- CuGaCl2I2 (#1), neutral V_{I} (site 2 of 2), 36-atom supercell: PBEsol+U total spin moment per cell 1 μB, maximum spin magnetic moment on a single atom 0.298 μB
- TiCr6P4 (#187), As_{P} (6-fold site), x_As = 12.5%: DFT (r2SCAN) DOS near E_F (about ±0.4 eV) 0.902 states/eV per atom
- RbGeBr2I (P21/m), neutral I vacancy, 30-atom cell: DD-r²SCANH (remark: doubtful) theoretical largest energy gap near the Fermi level 2.664 eV
- ZrCo4Ge6 (#121): DFT (r2SCAN) V/N 15 Å³ per atom
- AuNi5Se8 (#216), neutral V_{Ni} (4-fold site), 28-atom supercell: DFT (PBEsol) DOS near E_F (about ±0.4 eV) 0.600 states/eV per atom
- InGa4P2Sb3 (#160), neutral V_{Ga} (site 1 of 4), 30-atom supercell: DFT (r2SCAN) DOS near E_F (about ±0.4 eV) 0.248 states/eV per atom
- Ir2RhAl3 (#123), neutral V_{Ir}, 24-atom host supercell, chemical potentials taken from the elemental phases: MACE-MPA-0 (machine-learned potential) formation energy E_f 1.7 eV
- CrRuPt4 (#38): PET-OMat-S (machine-learned potential) enthalpy of formation -0.1 eV atom⁻¹
- WTa2Ru5 (Fmm2): PET-OMat-S (machine-learned potential) Debye temperature from elastic wave velocities 325.5 K
- ZnGa2S2Te2 (#1), neutral Ga_{Zn}, 35-atom host supercell, chemical potentials taken from the elemental phases: DFT (r2SCAN) formation energy E_f 1.5 eV
- Rb2PdAgF6 (#139), neutral V_{F} (site 1 of 2), 30-atom host supercell, chemical potentials taken from the elemental phases: SG4 (remark: doubtful: it includes the strain energy of another functional's geometry) formation energy E_f 2.7 eV
- infinite-layer SrCuO2 (P4/mmm), Mo substituting for Sr, 1 in 8: DFT (r2SCAN) (remark: doubtful) ΔE_sub 2.8 eV
- Ti4AlSnC2 (#187): DFT (r2SCAN) DOS near E_F (about ±0.4 eV) 0.401 states/eV per atom
- CaB2SnO6 (R-3), neutral B vacancy, 40-atom cell: MS0 theoretical largest energy gap near the Fermi level 2.356 eV, theoretical energy gap between occupied and unoccupied states 1.228 eV
- BaIn2Te4 (#125): DFT (PBEsol) V/N 36 Å³ per atom
- Ta6Nb (R-3), neutral Nb-on-Ta antisite, 35-atom cell: DFT (r2SCAN) DOS near E_F (about ±0.4 eV) 1.297 states/eV per atom
- Mo2Te3Se, nanosheet: SCAN (remark: doubtful) electron affinity 3.6 eV
- MnPd2Ga (I4/mmm), (100) surface, 4.0 Å film: hybrid DFT (HSE06) DOS near E_F (about ±0.2 eV) 0.388 states/eV per atom, spin polarization P close to the Fermi level 6.79 %, maximum spin magnetic moment on a single atom 4.566 μB
- Sn3O4 (#14): PBE0-1/3 theoretical largest energy gap near the Fermi level 3.556 eV, theoretical energy gap between occupied and unoccupied states 3.556 eV; vs experiment: Sn3O4 (P21/c): band gap 2.46 eV (powder, nanostructure, UV-vis diffuse reflectance)
- Sc2In4TeS7 (#6): rev-vdW-DF2 enthalpy of formation -1.0 eV atom⁻¹
- YSI (#59), nanosheet, 1-layer: r²SCAN+D3(BJ)-ATM+SOC (remark: doubtful) electron effective mass m* 0.59 m_e
- RbSbF3Br (P-1), (010) surface, 6.8 Å film: DFT (r2SCAN) electron affinity 1.9 eV
- NbRuCoAg (#47): hybrid DFT (HSE06) DOS near E_F (about ±0.4 eV) 0.400 states/eV per atom, spin polarization P close to the Fermi level 15.30 %, maximum spin magnetic moment on a single atom 1.919 μB
- keatite (SiO2): MS-PBEl (remark: doubtful: it includes the strain energy of another functional's geometry) enthalpy of formation -2.8 eV atom⁻¹; vs experiment: SiO2 (phase not stated): formation enthalpy -911 kJ/mol
- FrScSe2 (#194), Cs_{Fr}, 1-in-8 replacement: DFT (LDA) (remark: doubtful: it includes the strain energy of another functional's geometry) ΔE_sub -0.2 eV
- NbCo2 (#227), Na_{Nb}, 1-in-8 replacement: PET-OMat-S (machine-learned potential) ΔE_sub 2.3 eV
- A15 V3Sb (#223), As_{Sb}, 1-in-8 replacement: MS0 DOS near E_F (about ±0.4 eV) 0.617 states/eV per atom
- Y6Ru5Ag, (001) film, about 7 Å thick ({110} on the underlying cubic axes), with Os for the outermost Ru: hybrid DFT (HSE06) WF 3.8 eV
- monoclinic HfO2 (P21/c), (110) surface, 3.6 Å film: DFT (r2SCAN) theoretical electronic band gap 4.5 eV; vs experiment: bulk HfO2 (monoclinic, P21/c): band gap 5.7 eV
- SrCa2Zn2Si2 (#166), neutral Ca_{i}, 28-atom supercell: HISS DOS near E_F (about ±0.4 eV) 0.305 states/eV per atom
- Cr4AgZnSe8 (I-4m2), Bi substituting for Se (next to 1 Ag and 3 Cr), 1 in 16: DFT (r2SCAN) DOS near E_F (about ±0.4 eV) 0.247 states/eV per atom, spin polarization P close to the Fermi level 35.92 %, total spin moment per cell 24.22 μB, maximum spin magnetic moment on a single atom 3.114 μB
- Ta2TiNb3Pt2 (#5): DFT (PBEsol) DOS near E_F (about ±0.4 eV) 0.864 states/eV per atom, formation energy referenced to the R32 phases of Ta3Nb3Pt2 and Ti3Nb3Pt2 -9.761 meV per atom